- Y2GeSnO7 [Cm, no. 8]: DFT-LDA (remark: doubtful: it includes the strain energy of another functional's geometry) E_f -2.83 eV per atom
- ordered Sn0.25Ge0.125Si0.625 [Pm, no. 6]: r2SCAN meta-GGA (remark: doubtful: it includes the strain energy of another functional's geometry) E_f 0.10 eV per atom
- SnTaS4 [P2/m, no. 10]: SevenNet-0 (machine-learned potential) (remark: doubtful: it includes the strain energy of another functional's geometry) E_f -0.69 eV per atom
- SnCu3 [P63/mmc, no. 194]: PBE+rVV10L E_f -0.02 eV per atom; vs experiment: SnCu3 (ε): formation enthalpy = -30 kJ/mol, or -0.0777 eV/atom
- V4Sr5LiO15 [R-3m, no. 166]: PBE+U E_f -2.87 eV per atom
- BiLiO2 [R-3m, no. 166]: DFT (PBE) E_f -1.27 eV per atom
- NbTi2HfSi8 [Pm, no. 6]: DFT (PBEsol) E_f -0.62 eV per atom
- InZnNiP [P3m1, no. 156]: DFT (PBE) E_f -0.12 eV per atom
- Hf3SiO8 [Pmm2]: DFT (PBE) E_f -3.11 eV per atom
- GePbC2 [P3m1, no. 156]: rev-vdW-DF2 E_f 1.28 eV per atom
- HfZn2SiO6 [R3, no. 146]: revPBE (remark: doubtful: it includes the strain energy of another functional's geometry) E_f -2.16 eV per atom
- W2TaHfSi4 [Pmmm, no. 47]: r2SCAN meta-GGA (remark: doubtful: it includes the strain energy of another functional's geometry) E_f -0.03 eV per atom
- NiCo2HfSi4 [Pm, no. 6]: SevenNet-0 (machine-learned potential) E_f -0.47 eV per atom
- ordered ZnCl1.5Br0.5 [P3m1, no. 156]: PBE+D3(BJ) E_f -1.14 eV per atom
- AgRbS [P4/nmm, no. 129]: PET-MAD-S 1.6 (machine-learned potential) E_f -0.77 eV per atom
- SrSnF4 [P4/nmm]: rev-vdW-DF2 E_f -3.21 eV per atom
- In3Sb [Pmm2, no. 25]: DFT-LDA E_f 0.04 eV per atom
- SnPbPSb [R3m, no. 160]: PBE+D3(BJ) E_f 0.15 eV per atom
- In4AlAs5 [R3m]: WC (remark: doubtful: it includes the strain energy of another functional's geometry) E_f -0.23 eV per atom
- zinc blende Sn0.5Ge0.5: DFT (PBEsol) (remark: doubtful: it includes the strain energy of another functional's geometry) E_f 0.04 eV per atom
- IrPtRu3Si5 [P4mm, no. 99]: DFT (PBE) E_f -0.46 eV per atom
- Ti2PbCaO6 [P4mm, no. 99]: DFT (PBEsol) E_f -2.82 eV per atom
- Ca4VMn2O10 [I4/mmm]: PBE+U E_f -2.73 eV per atom
- Pb4Sn4C5Ge3 [P3m1, no. 156]: optB88-vdW (remark: doubtful: it includes the strain energy of another functional's geometry) E_f 0.90 eV per atom
- GaB2N2P [P3m1, no. 156]: r2SCAN+D3(BJ) E_f -0.68 eV per atom
- orthorhombic yttrium orthocobaltite: PBE+U E_f -2.65 eV per atom
- ZnSnCaO3 [P4mm, no. 99]: rev-vdW-DF2 E_f -1.81 eV per atom
- CuTi [P-6m2, no. 187]: r2SCAN meta-GGA (remark: doubtful: it includes the strain energy of another functional's geometry) E_f 0.16 eV per atom; vs experiment: CuTi (P4/nmm): formation enthalpy = -0.1153 eV/atom (calorimetry)
- ordered AuIn1.5Al0.5 [Cmmm, no. 65]: DFT (PBE) (remark: doubtful: it includes the strain energy of another functional's geometry) E_f -0.24 eV per atom
- IrCoPAs [Pmm2, no. 25]: TPSS (remark: doubtful: it includes the strain energy of another functional's geometry) E_f -0.19 eV per atom
- Sn3Ge4Si5 [P3m1, no. 156]: DFT (PBEsol) E_f 0.11 eV per atom
- V2BiYO8 [I-4m2, no. 119]: PBE+U E_f -2.68 eV per atom